Simulation summary

We ran PET-OMAD-S (machine-learned potential) on La2Zn3Si (Fmmm) (remark: doubtful: it relaxed to a cell whose proportions differ from the given one's by over 8%) and found that its volume is 21.5 Å³/atom. When SiO2 (Cc) is calculated with Tersoff (force field), the volume is 15.8 Å³/atom. When it is measured, the volume is 14.65 Å³/atom (diffraction). When ZnS (P3m1) is calculated with PET-MAD-S 1.6 (machine-learned potential), the volume is 19.6 Å³/atom. As measured, ZnS (P3m1) has a volume of 19.78 Å³/atom (diffraction). When La4Ni3PtO10 (P-1) (-3% biaxial strain in the (001) plane) is calculated with DFT (PBEsol), the volume is 12.2 Å³/atom.